Computed values

| formula | symmetry | system | method | result | experiment |
|---|---|---|---|---|---|
| Zr3N3SF | R-3m | - | HSE06 hybrid DFT | calculated minimum direct band gap 2.65 eV | - |
| KB2F7 | P21/c | - | r2SCAN meta-GGA | ΔE_f -3.15 eV atom⁻¹ | - |
| GaAuSe2 | Ibam | - | a Pourbaix diagram (r2SCAN+rVV10, with tabulated energies of ions and oxides) | maximum percentage of non-O, non-H atoms lost to dissolution or gas evolution at pH 1 from −0.7 to 0.7 V 75 %; V(O-containing solid products)/V(parent) at maximum ΔG_pbx over −0.7 to 0.7 V, pH 1 0.0; largest thermodynamic driving force for aqueous decomposition at pH 1 over the −0.7 to 0.7 V potential window 0.68 eV atom⁻¹ | - |
| YBr | C2/m | - | r2SCAN+rVV10 | D_calc 4.95 g/cm^3; cohesive energy 4.32 eV atom⁻¹; DOS at the Fermi level 0.341 per eV per atom | - |
| cristobalite-like BPO4 | - | - | a fit to the RPA's screening (on r2SCAN's bands) | screening wavenumber 1.47 Å⁻¹ | - |
| TiOI | Pmmn | gap: HSE06, wavelength: 589, thickness: 500 | an independent-particle absorption spectrum (r2SCAN+U+rVV10, shifted to HSE06's gap) | calculated optical absorption edge minus bandgap 0.78 eV; index of refraction at 589 nm 2.39; Δn(589 nm) 0.118 | - |
| TlAgN2O4 | P1 | - | r2SCAN meta-GGA | ΔE_f -0.27 eV atom⁻¹ | - |
| K2SiN2 | Ibam | - | HSE06 hybrid DFT | calculated minimum direct band gap 3.35 eV; D_calc 2.67 g/cm^3 | - |
| KF | Fm-3m | - | r2SCAN meta-GGA | r2SCAN electronic dielectric constant 1.95 | electronic permittivity = 1.86 (low temperature) |
| ZnCo2Mn2 | P4/m | - | r2SCAN meta-GGA | ΔE_f -0.09 eV atom⁻¹ | - |
| RhF6 | R-3 | - | r2SCAN meta-GGA | volume 13.9 Å3/atom | - |
| YLiCs2F6 | Fm-3m | - | r2SCAN+rVV10 | volume 16.6 Å3/atom | - |
| Ce2CoCu3Si4 | P42/nnm | - | r2SCAN meta-GGA | volume 16.2 Å3/atom | - |
| PbSiF6 | I-4 | - | DFT (PBE) | magnetic moment per atom 0.00 Bohr magnetons per atom | - |
| ThMn12-type Fe12Y | - | - | DFT (PBE) | maximum local moment m_max 2.54 Bohr magnetons; volume magnetization μ_0M 1.80 T; spin polarization ratio at the Fermi energy (absolute value) 16 %; magnetic energy difference ΔE = E_other − E_FM (lowest-energy other order) 75 meV per magnetic atom | - |
| SrGeOSe2 | P212121 | - | HSE06+D3 | calculated minimum direct band gap 3.42 eV; D_calc 4.86 g/cm^3; energy relative to competing phases 81 meV per atom | band gap = 3.16 eV (orthorhombic), density = 4.6 g/cm³ (orthorhombic, calculated from X-ray cell) |
| Tl2SnTe2 | P-1 | no spin | r2SCAN+rVV10 | calculated minimum direct band gap 0.76 eV | - |
| Li2MnOSe | P4/mbm | - | r2SCAN meta-GGA | D_calc 4.20 g/cm^3; energy relative to competing phases -4 meV per atom; cohesive energy 3.97 eV atom⁻¹ | - |
| AuMn3O6 | P2/m | - | r2SCAN+U | D_calc 6.25 g/cm^3; energy relative to competing phases 71 meV per atom; DOS at the Fermi level 0.04 per eV per atom | - |
| cotunnite-type PbBr2 | Pnma | - | DD-RSH-CAM with spin-orbit coupling | calculated VBM–CBM gap 4.05 eV | band gap = 4.23 eV (from exciton spectrum) |
| ZrTl4O4 | P42/m | - | r2SCAN+rVV10 | magnetic moment per atom 0.00 Bohr magnetons per atom | - |
| Sr3AgNiO5 | Imm2 | - | r2SCAN linear response | linear-response magnon bandwidth W 30 meV; spin-wave velocity (linear response) 10.3 km/s | - |
| CsGdS2 | P63/mmc | - | DFT (PBE) | calculated minimum direct band gap 2.01 eV | - |
| Rh2HfLu | Fm-3m | - | DFT (PBE) | bulk modulus K 148 GPa | - |
| AgCsH2 | R-3c | - | r2SCAN meta-GGA | calculated minimum direct band gap 1.60 eV | - |
| ordered Hf0.5Zr0.5I2 | P21/m | - | HSE06 hybrid DFT | calculated VBM–CBM gap 0.67 eV | - |
| Ca6Ir2Al | Immm | - | the learned potential PET-MAD, at its own relaxed structure and not DFT's | volume V from ML-potential-only geometry optimization 27.92 Å3/atom; ML-potential formation energy at its own relaxed geometry -0.348 eV atom⁻¹; energy above hull (E_hull) from relaxation with only a machine learning interatomic potential 55 meV per atom | - |
| Te2Cl | Pnma | - | HSEsol | volume 30.9 Å3/atom | - |
| In3Sr | P63/mmc | - | r2SCAN meta-GGA | D_calc 6.20 g/cm^3; energy relative to competing phases 57 meV per atom; cohesive energy 2.68 eV atom⁻¹; DOS at the Fermi level 0.57 per eV per atom | - |
| TaNi3Ga2 | P-3m1 | - | r2SCAN meta-GGA | volume 12.7 Å3/atom | - |
| Na(HF)2F·H2O | C2 | - | r2SCAN+rVV10 | D_calc 1.88 g/cm^3; cohesive energy 3.57 eV atom⁻¹ | - |
| Pb2BaI6 | P-6m2 | - | HSE06+D3 | ΔE_f -1.05 eV atom⁻¹ | - |